In2GaSeS3 (P3m1, no. 156), at 6 GPa
functional: PBE+D3
volume: 22.4 Å³ per atom

ordered Pt2Ge0.5Sn0.5 (P-6m2, no. 187)
functional: PBE
remark: doubtful: it includes the strain energy of another functional's geometry
formation energy per atom: -0.22 eV per atom

W2MoReS8 (Pmm2), +1.5% biaxial strain in the (010) plane
functional: GFN1-xTB (tight binding)
remark: doubtful: it relaxed to a cell whose proportions differ from the given one's by over 8%
volume: 17.7 Å³ per atom

AlGaN2 (P3m1)
functional: PBE
remark: without LO-TO splitting
top zone-centre optical mode: 685 1/cm

InAgTi2O6 (I-42m, no. 121)
functional: LDA
formation energy per atom: -2.37 eV per atom

ordered GeS0.25Se0.75 (Pm, no. 6), under biaxial strain of +1% in the (001) plane, other dimensions fixed
functional: GW (G0W0 from PBE)
calculated E_gap: 1.26 eV
experiment: GeS0.25Se0.75 (alloy, Pnma): band gap 1.27 eV (nanostructure, diffuse reflectance)

magnesium metasilicate (Imm2, no. 44), initial space group Cm
functional: PBEsol
formation energy per atom: -2.73 eV per atom
experiment: MgSiO3 (enstatite, Pbca): formation enthalpy -1545.6 kJ/mol (298.15 K)

Hf2ZrS6 (P-3m1, no. 164)
functional: LDA
calculated minimum direct band gap: 1.264 eV

CsInSe (Cmcm)
functional: PBEsol
remark: doubtful: it relaxed to a cell whose proportions differ from the given one's by over 8%
lowest optical-branch frequency at the BZ center (negative for an imaginary mode): -46.96 1/cm

ordered In0.75Al0.25P (Cm, no. 8)
functional: rVV10
volume: 25.1 Å³ per atom

ordered Mg0.5Zn0.5O (P-4m2, no. 115), under biaxial strain of +1.5% in the (001) plane, other dimensions fixed
functional: PBE
calculated minimum direct band gap: 1.813 eV
experiment: Mg0.5Zn0.5O (alloy, P63mc): band gap 4.5 eV (film)

GeBiSbTe4, 2D sheet
functional: PBE
remark: doubtful
electron affinity (EA): 4.91 eV